DFT results

Task: estimate the LDA result for tetragonal In4V2Hf (#139).
Answer: density of states N(E) averaged over approximately E_F ± 0.4 eV 0.696 states/eV per atom

Task: estimate the r²SCAN result for cubic Os2TiGe (#225).
Answer: formation energy per atom -0.44 eV/atom

Q: What does PET-OMat-S (machine-learned potential) give for trigonal Ni2LaMgSi2 (#164) (remark: without LO-TO splitting)?
A: The ω_max(Γ) is 347 cm-1.

Q: What does optB86b-vdW give for cubic CoV (#221)?
A: The volume per atom is 11.8 Å³/atom.

Task: estimate the TASK result for hexagonal LiO (P63/mmc) (-0.8% biaxial strain in the (10-10) plane).
Answer: theoretical band gap E_g 3.38 eV
In experiments on unstrained LiO (P63/mmc), the optical gap is 3.0 eV (powder, 295 K, UV/Vis diffuse reflectance).

Task: estimate the PBEsol result for CoRh2Ni3Zn6 (Immm).
Answer: formation energy per atom -0.27 eV/atom

Task: estimate the HSE06 result for cubic AlPtRuMn (#216) (remark: without LO-TO splitting).
Answer: ω_max(Γ) 294 cm-1

Task: estimate the PBEsol result for cubic CaBa3Se4 (#221).
Answer: electron effective mass 0.40 m₀

Task: estimate the r²SCAN result for Rb2K2BeAs2 (R-3m).
Answer: formation energy per atom -0.55 eV/atom

Task: estimate the r²SCAN result for tetragonal zirconium germanate (#88).
Answer: cell parameter a 4.879 angstrom, cell parameter along the c axis 10.59 angstrom, calculated density 6.004 g/cm³, average nearest-neighbor distance 1.837 angstrom and mean bond length at the Ge site for 4-fold coordination 1.775 angstrom
Experimentally, ZrGeO4 (I41/a) has a = 4.87, c = 10.57 Å (scheelite type).

Task: estimate the r2SCAN+SOC result for hexagonal Al2Ag4TiHf (#187).
Answer: density of states N(E) averaged over approximately E_F ± 0.2 eV 0.472 states/eV per atom

Q: What does PBEsol give for rhombohedral ZnCo4Nb3 (#166)?
A: The lowest optical-branch frequency at the BZ center (negative for an imaginary mode) is 72.06 cm-1.

Task: estimate the PBEsol result for tetragonal Zn2Sr3K (#99).
Answer: density of states N(E) averaged over approximately E_F ± 0.2 eV 0.860 states/eV per atom, VRH shear modulus G 9.82 GPa, VRH Young's modulus 24.08 GPa, single-crystal elastic constant C11 34.97 GPa, single-crystal elastic constant C12 4.92 GPa and single-crystal elastic constant C13 7.59 GPa

Q: What does SevenNet-l3i5 (machine-learned potential) give for monoclinic AgNaO2 (#15) (remark: without LO-TO splitting)?
A: The ω_max(Γ) is 587 cm-1.

Task: estimate the vdW-DF3-opt2 result for trigonal Be4Cd2S3Se3 (#156).
Answer: volume per atom 19.2 Å³/atom

Q: What does PBEsol give for Zr2Fe2Al (Immm) (-1.5% uniaxial strain along [100]) (remark: without LO-TO splitting)?
A: The ω_max(Γ) is 360 cm-1.